Computed values

Ga3 Ni4 Si1 in R3, no. 146 by r²SCAN → formation energy -0.4 eV per atom
Gd1 Ni7 O12 in Im-3, no. 204 by r2SCAN+U → formation energy -1.3 eV per atom
Os1 Sc2 Si1 in Fm-3m, no. 225 by r2SCAN+rVV10 → formation energy -0.5 eV per atom
C16 Sn1 Ta8 Ti7 in P-1, no. 2 by r²SCAN → formation energy -0.7 eV per atom
Ba2 Cu1 O6 W1 in I4/mmm, no. 139 by r²SCAN → formation energy -2.5 eV per atom
Ni2 S4 Zn1 in Fd-3m, no. 227 by r²SCAN → formation energy -0.5 eV per atom
Ag1 Ga1 Pd2 in P4/mmm, no. 123 by r²SCAN → formation energy -0.5 eV per atom
Sc2Ge2O7 in Fd-3m by r2SCAN+rVV10 → formation energy -2.8 eV per atom
Cr1 N32 Si15 in R-3, no. 148 by r²SCAN → formation energy -0.6 eV per atom
Bi4 Pb5 in P21/m, no. 11 by r2SCAN+rVV10 → formation energy 0.0 eV per atom
Ca1 Hf4 Se8 in R-3m, no. 166 by r2SCAN+rVV10 → formation energy -1.6 eV per atom
wurtzite-derived CdGeN2 by r2SCAN+rVV10 → formation energy -0.2 eV per atom
Al1 Ce1 Rh1 in Pnma, no. 62 by r²SCAN → formation energy -0.9 eV per atom
Ca26 F54 Mn1 in Fm-3m, no. 225 by r²SCAN → formation energy -4.2 eV per atom
B1 Fe1 in Cmcm, no. 63 by r²SCAN → formation energy -0.3 eV per atom [lab value: B1 Fe1 (Pnma): formation enthalpy -71.2 kJ/mol (powder, 298 K)]
In1 Sb1 Te3 in R-3m, no. 166 by r2SCAN+rVV10 → formation energy -0.3 eV per atom
YPt4In4 in P63/mmc by r²SCAN → formation energy -0.8 eV per atom
spinel Er2MgSe4 by r2SCAN+rVV10 → formation energy -2.0 eV per atom
Ba2 O6 Os1 Sr1 in P-1, no. 2 by r²SCAN → formation energy -2.5 eV per atom
In1 Rb1 Te1 in P63mc, no. 186 by r2SCAN+rVV10 → formation energy -0.7 eV per atom
Br6 In2 Sn1 in R3, no. 146 by r2SCAN+rVV10 → formation energy -0.9 eV per atom
Ge1 Pb3 Te4 in Pm-3m, no. 221 by r2SCAN+rVV10 → formation energy -0.3 eV per atom
Li2 S4 Si1 Sr1 in I-42m, no. 121 by HSE → formation energy -1.5 eV per atom
Cu1 In2 P1 Se2 in I-4m2, no. 119 by r2SCAN+rVV10 → formation energy -0.5 eV per atom
Al1 Ge1 Mo1 in Fdd2, no. 43 by r²SCAN → formation energy -0.3 eV per atom
Ni7 Pt4 in P-1, no. 2 by r²SCAN → formation energy -0.1 eV per atom
Ir4 Tl9 Y11 in Cmmm, no. 65 by r²SCAN → formation energy -0.6 eV per atom
Mg2 Se4 Si1 in Pnma, no. 62 by r²SCAN → formation energy -1.1 eV per atom
C2 Si1 Zr3 in P63/mmc, no. 194 by r²SCAN → formation energy -0.9 eV per atom
C1b MnCoSb by r²SCAN → formation energy -0.1 eV per atom
Mn5Si3-type Zr5Si3 in P63/mcm, no. 193 by r²SCAN → formation energy -0.9 eV per atom [lab value: formation enthalpy -147 kcal/mol (298 K)]
α-Zn3(PO4)2 by HSE → formation energy -2.1 eV per atom [lab value: Zn3(PO4)2 (phase not stated): formation enthalpy -2892 kJ/mol, or -2.306 eV/atom (298 K)]